* β-NbPd3, (0 1 0) slab: DFT-r2SCAN surface energy 1.8 J/m2
* Li2TaAl5 (space group P4/mmm): DFT-r2SCAN theoretical density 4.28 g cm⁻³, cohesive energy 3.82 eV per atom, Fermi-level density of states 0.406 per eV per atom
* CeBiOS2 (space group P4/nmm): r2SCAN+rVV10 (remark: the magnetic order is undecided) largest atomic magnetic moment 0.75 μB, μ_0M_s 0.09 T, magnitude of the spin polarisation P at the Fermi energy 79 %, magnetic energy difference ΔE = E_other − E_FM (lowest-energy other order) 2 meV per magnetic atom
* RaCu9Al4 (space group I4/mcm): DFT-r2SCAN ΔE_f -0.2 eV per atom
* Na2SrAl2SiO4(PO4)2 (space group I41/acd): DFT-r2SCAN total magnetic moment per atom 0.0 Bohr magnetons per atom
* MgAlBO4 (space group P21/m): DFT-r2SCAN cell volume per atom 9 A^3/atom [measured: MgAlBO4 (Pnma): volume 8.66 Å³/atom (diffraction)]
* Li2H3IO6 (space group P63): r2SCAN+rVV10 theoretical density 3.69 g cm⁻³, formation energy with respect to competing phases 9 meV per atom, cohesive energy 3.56 eV per atom
* Rb2Tl2Hf5O12 (space group P-3): r2SCAN+rVV10 ΔE_f -3.0 eV per atom